compound	symmetry	system	measured	theory	volume per atom [Å3/atom]
Ga3AlP2Sb2	Cm	-	-	DFT-PBE	25.1
fluorite-type CoSi2	Fm-3m	-	volume 12.87 Å³/atom (diffraction)	PET-MAD-S 1.6 (machine-learned potential)	12.5
rutile TiO2	P42/mnm	-	volume 10.41 Å³/atom (diffraction)	DFT-PBE	10.7
CdB	P63/mmc	-	-	DFT-PBEsol	14.8
cubic BaF2	Fm-3m	-	volume 19.86 Å³/atom (diffraction)	PET-MAD-S 1.6+D3(BJ) (machine-learned potential)	19.6
Ga3SbPAs	Pmm2	1 + 1 superlattice	-	PBEsol+D3(BJ)	23.2
AlB2N3	P3m1	-	-	DFT-PBEsol	7.4
ScN	Fm-3m	-	volume 10.94 Å³/atom (diffraction)	PET-OMat-S (machine-learned potential)	11.5
rutile germania	-	-	volume 9.26 Å³/atom (diffraction)	SevenNet-0 (machine-learned potential)	9.7
Hg4TeSSe2	P3m1	2 + 2 superlattice	-	DFT-PBE	31.6
AlGaN2	P3m1	1 + 1 superlattice	-	WC	10.9
Mg6SSe5	Cm	-	-	DFT-r2SCAN	25.5
Pd2SiGe	P21/c	2 + 2 superlattice	-	DFT-PBEsol	15.2
Nb3CN2	P-6m2	-	-	DFT-PBEsol	10.8
SnGeSi4	Pmma	2 + 2 superlattice	-	PET-OMat-S (machine-learned potential)	23.2
La3Pb	Pm-3m	-	-	PET-MAD-S 1.6 (machine-learned potential)	33.5
CaCdCl4	C2/m	-	-	PBE+D3	26.4
AlAg	P4/nmm	-	AlAg (R-3m): volume 17.18 Å³/atom (diffraction)	EAM (force field)	17.4
Ti2MoWC2	P3m1	2 + 2 superlattice	-	DFT (LDA)	12.1
In2ScGaN4	P3m1	2 + 2 superlattice	-	RPBE	15.0
paraelectric SbSI	Pnma	-	volume 29.73 Å³/atom (diffraction)	PET-OMat-S+D3(BJ) (machine-learned potential)	28.9
Hf2Mo2CN3	P3m1	-	-	DFT-PBE	11.2
RuCoZnGe	F-43m	-	-	DFT-PBEsol	12.3
hexagonal LaCl3	P63/m	-	-	MACE-MPA-0 (machine-learned potential)	27.4
ZrSSe	P3m1	-	-	rev-vdW-DF2	23.8
HfZrTaNbSe8	P2/m	1 + 1 superlattice	-	r2SCAN+D3(BJ)	23.4
Ta6BSi2	P-62m	-	-	PET-OMAD-S (machine-learned potential)	15.1
LaLuTa2O8	C2	1 + 1 superlattice	-	DFT-PBE	13.0
MgZnSe2	Pca21	2 + 2 superlattice	-	DFT-PBEsol	24.2
TiMoSiGe	P3m1	1 + 1 superlattice	-	DFT-PBE	15.6
L10 PtFe	P4/mmm	-	volume 13.80 Å³/atom (diffraction)	DFT-PBE	14.0
K2TlInO2Se2	Pmm2	2 + 2 superlattice	-	DFT-PBEsol	26.2